First-principles data

PBE gives gadolinium hexaboride (GdB6) in Pm-3m, No. 221 a largest single-site spin moment (m_max) of 6.602 Bohr magnetons. Experiment gives it an ordered moment of 6.9 μB (for Gd, by neutron diffraction).
PBE+U gives MgMn9Zn2O16 in C2, No. 5 a largest single-site spin moment (m_max) of 4.560 Bohr magnetons.
r2SCAN gives LuCoGe2O7 in Cmme, No. 67 a largest single-site spin moment (m_max) of 1.880 Bohr magnetons.
PBE+U gives RbMg3NiF9 in P-6c2, No. 188 a largest single-site spin moment (m_max) of 1.850 Bohr magnetons.
PBE+U gives CaMnSiO5 in C2/c, No. 15 a largest single-site spin moment (m_max) of 3.080 Bohr magnetons.
HSEsol gives Na2IrO3 in C2/m (+2.4% uniaxial strain along [010]) a largest single-site spin moment (m_max) of 0.461 Bohr magnetons. In the lab, Na2IrO3 (C2/m) shows an ordered moment of 0.22 μB (for Ir, at a low temperature, by neutron diffraction, on a single crystal).
PBE+U gives Mg3IrFeO6 in R-3c, No. 167 a largest single-site spin moment (m_max) of 4.200 Bohr magnetons.
PBE+U gives BaCr2F8 in I422, No. 97 a largest single-site spin moment (m_max) of 2.950 Bohr magnetons.
PBEsol predicts that KMnS2 in C2/c (+0.8% uniaxial strain along [100]) has a largest single-site spin moment (m_max) of 1.683 Bohr magnetons.
PBEsol gives Li3Mn3SbO8 in C2/m (+2.4% biaxial strain in the (001) plane) a largest single-site spin moment (m_max) of 4.328 Bohr magnetons, an energy relative to the unstrained structure of 5.894 meV/atom and an average in-plane stress (σxx + σyy)/2 (tensile > 0) of 3.928 GPa.
HSE06 predicts that Sc2BiFeO6 in Cm, No. 8 (+2% biaxial strain in the (001) plane) has a largest single-site spin moment (m_max) of 4.106 Bohr magnetons.
HSEsol predicts that Li2MnO2 in Immm, No. 71 (remark: not the ground state; doubtful: the run may have ended in a false, metastable or unconverged electronic or spin state) has a largest single-site spin moment (m_max) of 2.609 Bohr magnetons.
PBE predicts that Fe3NiAs8 in P2/m, No. 10 has a largest single-site spin moment (m_max) of 0.520 Bohr magnetons.
HSE03 gives CaMnTe2 in C2/m, No. 12 a largest single-site spin moment (m_max) of 4.483 Bohr magnetons.
PBE predicts that Ba2Co4P3As in Amm2 has a largest single-site spin moment (m_max) of 0.360 Bohr magnetons.
r2SCAN gives Ba2CrMnO6 in Fm-3m, No. 225 a largest single-site spin moment (m_max) of 2.690 Bohr magnetons.